First-principles data

r2SCAN meta-GGA gives Hf4GaSi3 (Pmm2) a field gradient Vzz (Ga) of -3.17 ×10²¹ V/m², a field gradient's asymmetry (Ga) of 0.31, a quadrupole coupling size (Ga) of 13.1 MHz and a highest NQR line (Ga) of 6.66 MHz. r2SCAN + spin-orbit coupling gives NaSbSeS (R3m) a r2SCAN gap with the coupling of 1.00 eV. r2SCAN meta-GGA predicts that Heusler HoPd₂Sn has an interband ε2 (3 eV) of 6.7 and an interband ε2 (5 eV) of 11. r2SCAN meta-GGA gives TiMoSi (Pnma) a plasma frequency of 3.16 eV, a rms Fermi velocity of 3.52 ×10⁵ m/s, a resistivity times mean free path of 18.7 ×10⁻¹⁶ Ω m², a lowest plasma frequency of 2.82 eV, a highest plasma frequency of 3.39 eV and a resistivity times mean free path along best axis of 16.4 ×10⁻¹⁶ Ω m². r2SCAN meta-GGA predicts that ScRhIrZn (Pmmm) has an interband ε2 (3 eV) of 15 and an interband ε2 (5 eV) of 13. r2SCAN meta-GGA gives Ba2Pd2Al (C2/c) a resistivity times mean free path along worst axis of 71.6 ×10⁻¹⁶ Ω m². r2SCAN+rVV10 predicts that 121Sb Mössbauer spectroscopy of Tl₃NpSb₂Te₆ (C2/m) has an isomer shift against InSb (Sb) of -6.75 mm/s, a quadrupole coupling (Sb) of 1.51 mm/s, a field gradient Vzz (Sb) of -3.43 ×10²¹ V/m² and a field gradient's asymmetry (Sb) of 0.22. r2SCAN+U predicts that MgNi₂O₄ (Cm) has a volume of 9.9 Å³ per atom. r2SCAN+rVV10 gives KTl₂IrBr₈ (P2/m) a mean Bader basin volume (K) of 22.3 Å³, a mean Bader basin volume (Tl) of 26.9 Å³, a mean Bader basin volume (Ir) of 16.1 Å³ and a mean Bader basin volume (Br) of 35.2 Å³. r2SCAN meta-GGA gives NaVTeO₅ (P2₁/c) a volume of 13.8 Å³ per atom. Experiment gives NaVTeO5 (P21/c) a volume of 13.89 Å³/atom (293 K, diffraction). r2SCAN meta-GGA predicts that Ir2FeGa (P4/mmm) has a theoretical band gap with spin-orbit coupling of 0.00 eV. r2SCAN meta-GGA predicts that NbCoB₂ (Pnma) has a formation energy of -0.60 eV per atom. r2SCAN+rVV10 shifted to the HSE06 gap gives C11H11N3 (C2) a refractive index at 589 nm (perpendicular to the bc plane) of 1.70, a refractive index at 589 nm (along b) of 2.02 and a refractive index at 589 nm (along c) of 2.70. r2SCAN meta-GGA gives ScTiRh2 (P4/mmm) a nearest neighbours (Ti–Rh) of 2.66 Å and a nearest neighbours (Sc–Rh) of 2.82 Å. r2SCAN meta-GGA predicts that Sr2Rh3PdSb4 (P-4m2) has a formation energy of -0.79 eV per atom. r2SCAN+rVV10 predicts that Ho₂SiAt₂ (R3̄m) has a distance to the next valence band of 0.00 eV. r2SCAN meta-GGA predicts that V₆FeSi (Pm3̄) has a shear modulus of 102 GPa, a Young's modulus of 261 GPa, a Poisson ratio of 0.27, a density of 6.42 g/cm³, a hydrostatic bulk modulus of 192 GPa and a universal anisotropy index of 0.14. r2SCAN meta-GGA predicts that Mg₂IrPd (P4/mmm) has a colour CIELAB (L*) of 84, a colour CIELAB (a*) of -1, a colour CIELAB (b*) of 4 and a colour CIELAB (C*) of 4. r2SCAN+U shifted to the HSE06 gap gives Na₂CeCl₅ (Cmcm) a refractive index at long wavelengths of 1.53, an electronic permittivity of 2.33, a refractive index at 589 nm of 1.54, a birefringence at long wavelengths of 0.040, a birefringence at 589 nm of 0.043 and a Abbe number of 57. r2SCAN meta-GGA gives Zr₆NiP₂ (P6̄2m) an interband ε2 (0.5 eV) of 71, an interband ε2 (0.75 eV) of 38, an interband ε2 (1 eV) of 34, an interband ε2 (1.25 eV) of 35, an interband ε2 (1.5 eV) of 31 and an interband ε2 (2 eV) of 21. r2SCAN meta-GGA predicts that Zr₃Pd₃Zn₂Al (Amm2) has a unscreened plasma energy of free electrons of 3.34 eV, a least unscreened plasma energy over polarisations of 2.06 eV, a lowest plasmon of 13.96 eV, a plasmonic quality −ε1/ε2 at 633 nm of 0.09, a sunlight absorbed by an opaque piece of 42 % and a daylight through a 10 nm film of 20 %. r2SCAN meta-GGA gives Sr₂Zn₃In₅ (P4̄m2) an interband ε2 (3 eV) of 14 and an interband ε2 (5 eV) of 3.7. r2SCAN meta-GGA predicts that La₂Pt₃Ga₄Sn (P4̄m2) has a states at the Fermi level per eV per atom of its element (Sn 5p) of 0.24. r2SCAN meta-GGA gives PrMnSi₂ (Cmcm) a field gradient Vzz (Mn) of 0.65 ×10²¹ V/m², a field gradient's asymmetry (Mn) of 0.93, a quadrupole coupling size (Mn) of 5.17 MHz and a highest NQR line (Mn) of 1.38 MHz.